Formula, Symmetry, System, experiment, Functional, Remark, Workfunction [eV]
CoNiSi2, Pmm2, "(110) surface, 4.4 Å film", -, DFT (PBE), -, 4.91
hcp Pd, P63/mmc, "(10-10) surface, 9.4 Å film", "Pd (Fm-3m): work function 5.22 eV (polycrystal, photoelectric effect)", DFT (PBE), "doubtful: the cells may differ in a second way, such as a distortion that only some of them made, so their differences needn't come from the stated change", 5.13
vanadium disulfide (VS₂), No. 194, "nanosheet, 2-layer slab", -, DFT-LDA, doubtful, 6.32
Ge1 Pt2 Si1(100) surface, No. 31, 7.2 Å thick film, -, DFT (PBE), -, 4.76
TiNiGe2, Pmn21, "(100) surface, 3.9 Å film", -, DFT-LDA, -, 4.74
vanadium diselenide (VSe₂), -, nanosheet, -, r2SCAN meta-GGA, -, 5.14
N2 Ti1 Zr1(110) surface, No. 123, 4.4 Å thick film, -, DFT (PBEsol), -, 2.53
Mo1 N2 Ti1(112̄0) surface, No. 187, 5.7 Å thick film, -, DFT (PBEsol), -, 4.04
cobalt (Co), -, "(111) surface slab, thickness ≈ 10 Å", -, DFT (PBE), "doubtful: a missing or small moment may come from starting with too little spin, or none", 5.20
N4 Nb3 V1(112̄0) surface, No. 187, 7.3 Å thick film, -, DFT (PBEsol), -, 4.01
rock-salt TiN, Fm-3m, "(001) surface, 18.9 Å film", TiN (Fm-3m): work function 3.74 eV, DFT (PBEsol), -, 2.97
PdZnAl4, I422, "(100) surface, 12.4 Å film", -, DFT-LDA, -, 4.48
HfN, P63mc, "(11-20) surface, 3.5 Å film", HfN (Fm-3m): work function 3.7 eV, DFT (PBE), doubtful, 3.55
hexagonal close-packed nickel(0001) surface, -, 14.3 Å thick film, Ni (phase not stated): work function 5.15 eV (clean surface in vacuum), DFT (PBE), -, 5.06
Cu1 Ni1 Ti1 Zn1(110) surface, No. 99, 6.5 Å thick film, -, r²SCAN+rVV10, -, 4.44
TaSiC2, P3m1, "(11-20) surface, 4.8 Å film", -, DFT (PBEsol), -, 4.36
RuNiGe2, Pmn21, "(100) surface, 4.7 Å film", -, DFT (PBE), -, 4.62
hcp zinc(0001) surface, -, 7.4 Å thick film, "work function 4.26 eV ((0001) face, photoelectric)", MS2, -, 4.41
indium monoselenide (InSe), No. 58, "(010) surface plane, 11.1 Å thick film", "InSe (R3m): work function 4.5 eV ((001) face, XPS secondary-electron cutoff)", DFT-LDA, -, 4.49
θ-Al2Cu, I4/mcm, "(101) surface, 7.6 Å film", -, WC, -, 4.50
Ti2GeSi3, C2, "(100) surface, 8.4 Å film", -, DFT (PBE), -, 4.03
TiWTe8, P422, "(100) surface, 12.9 Å film", -, WC, -, 4.78
Al2 Rh1 Ru1(110) surface, No. 123, 8.4 Å thick film, -, DFT-LDA, -, 4.98
Ag1 Cu6(001) surface, No. 12, 11.5 Å thick film, -, DFT (PBEsol), -, 4.35
MnP-type tungsten phosphide(100) surface, No. 62, 8.6 Å thick film, -, DFT (PBEsol), -, 5.02
body-centered tetragonal tin(110) surface, No. 139, 10.3 Å thick film, Sn (phase not stated): work function 4.4 eV (value at 0 K), DFT (PBE), -, 4.09
B20 osmium monosilicide(001) surface, -, 4.7 Å thick film, -, DFT (PBEsol), -, 5.05
C1 Hf3 N1 Zr1(010) surface, No. 38, 15.1 Å thick film, -, r2SCAN meta-GGA, -, 3.46
Ge1 Si1 Ti1(110) surface, No. 22, 8.5 Å thick film, -, DFT (PBE), -, 4.00
Al1 Ni3 Zn2(101) surface, No. 123, 5.3 Å thick film, -, DFT (PBE), -, 4.25
titanium monosilicide (TiSi), -, "(001) surface slab, ca. 10 Å thick, outermost silicon exchanged for aluminum", -, DFT (PBEsol), -, 4.26
N2 Nb1 Ta1(100) surface, No. 44, 7.4 Å thick film, -, WC, -, 3.90